formula, symmetry, system, method, remark, result, experiment
AlB2-type Ga2Ba, -, -, r2SCAN+rVV10, -, shear modulus 29 GPa; Young's modulus 71 GPa, -
NiMg3O4, Pm-3m, "temperature: 300, grain: 20", Boltzmann equation in r2SCAN+U, without scattering by spins, mean lattice thermal conductivity at 300 K by the Boltzmann equation in r2SCAN+U 39.01 W/(m K); lattice thermal conductivity in its worst direction at 300 K by the Boltzmann equation in r2SCAN+U 39.01 W/(m K); ratio of the best direction's lattice thermal conductivity to the worst's at 300 K by the Boltzmann equation in r2SCAN+U 1.00; mean lattice thermal conductivity in r2SCAN+U at 300 K in grains of 20 nm 10.0 W/(m K), -
Ti5HgB8, Pmmm, (001) surface, r²SCAN, -, surface energy 1.45 J/m2, -
Mo4GaO6, P4/mbm, -, r²SCAN, -, formation energy -1.69 eV/atom, -
CaGeTe2, R-3m, -, "r2SCAN, of the electrons alone, at long wavelengths", -, birefringence 0.476; refractive index 3.471, -
WBaO3F2, Pbcm, -, r²SCAN, -, shear modulus 19 GPa; Young's modulus 49 GPa, -
BiGa3InNa3KSb15, Pm, -, HSE, -, calculated least direct gap 0.69 eV, -
monoclinic PdSe2, -, -, r²SCAN, -, bulk modulus 54 GPa, -
SnSb2Te4, P63mc, -, r2SCAN+rVV10, -, density 6.33 g/cm³; energy above competing phases 2 meV/atom; cohesive energy 2.90 eV/atom, "SnSb2Te4 (trigonal, R-3m): density = 6.493 g/cm³ (calculated from lattice parameters)"
In2Se3, P21, "temperature: 600, bands: hse06, carriers: electrons, doping: 19", r2SCAN's bands fitted to HSE06's (with spin-orbit coupling), -, "band gap of the bands used, in HSE06 with spin-orbit coupling 1.13 eV", -
Ir2Mo, Pmmn, (010) facet, r²SCAN, -, surface energy 3.20 J/m2, -
CuSmO2, R-3m, -, r2SCAN+U, -, volume 16.5 Å³/atom, volume = 16.51 Å³/atom (diffraction)